Within r2SCAN+rVV10, Y3MgONSe3 in P21/m, No. 11 is found to have a volume of 20 Å³ per atom.
In8W7Se22 in P-6, No. 174 was studied in r²SCAN, where its volume equals 28 Å³ per atom.
Within r2SCAN+rVV10, VMnP in P-62m is found to have a volume of 12 Å³ per atom.
Within r²SCAN, Ti4Ru2RhBi2 in I4/mmm is found to have a volume of 19 Å³ per atom.
CaSmHf8C3N7 in P2/m was studied in r²SCAN, where its volume equals 12 Å³ per atom.
KLaO2 in R-3m, No. 166 was studied in r²SCAN, where its volume equals 19 Å³ per atom. As measured, KLaO2 (R-3m) has a volume of 18.49 Å³/atom (diffraction).
Within r²SCAN, Ga2Ir3Se4 in P21/c, No. 14 is found to have a volume of 18 Å³ per atom.
KLa2AuO4 in P-3m1, No. 164 was studied in r²SCAN, where its volume equals 19 Å³ per atom.
Ti16Ru15Te in Fm-3m, No. 225 was studied in r²SCAN, where its volume equals 15 Å³ per atom.
SnGeSbTe in R-3m was studied in r2SCAN+rVV10, where its volume equals 29 Å³ per atom.
Ca2NiAu in P-1 was studied in r²SCAN, where its volume equals 24 Å³ per atom.
Within r2SCAN+U+rVV10, Na7Fe9O18 in P-1 is found to have a volume of 11 Å³ per atom.
Within r2SCAN+U, CuNbO3 in R3c is found to have a volume of 11 Å³ per atom. Measurements on CuNbO3 (C2/m) find a volume of 13.54 Å³/atom (diffraction).
Within r2SCAN+rVV10, SrIn2S4 in Pnma, No. 62 is found to have a volume of 22 Å³ per atom. When SrIn2S4 (Fddd) is measured, the volume is 25.66 Å³/atom (diffraction).
Pd15S2 in R-3 was studied in r²SCAN, where its volume equals 15 Å³ per atom.
Within r2SCAN+rVV10, K2Y2Zr3Pt4Sn3Te4 in I-4m2, No. 119 is found to have a volume of 27 Å³ per atom.
Within r²SCAN, Pr2Y3Pt2Bi in I-42m is found to have a volume of 28 Å³ per atom.
Within r2SCAN+rVV10, CuCrO4 in Pnma is found to have a volume of 12 Å³ per atom.
KIr4GaAl2Ge in P4/nmm, No. 129 was studied in r²SCAN, where its volume equals 17 Å³ per atom.
Within r²SCAN, UFe4P12 in Im-3 is found to have a volume of 14 Å³ per atom.
AcAsS in Pnma, No. 62 was studied in r²SCAN, where its volume equals 26 Å³ per atom.
Y2ThNi2 in C2/m, No. 12 was studied in r²SCAN, where its volume equals 23 Å³ per atom.
Ba3Ca4H12Cl2 in P-6 was studied in r²SCAN, where its volume equals 16 Å³ per atom.
Ta2NbS6 in C2/m, No. 12 was studied in rev-vdW-DF2, where its volume equals 20 Å³ per atom.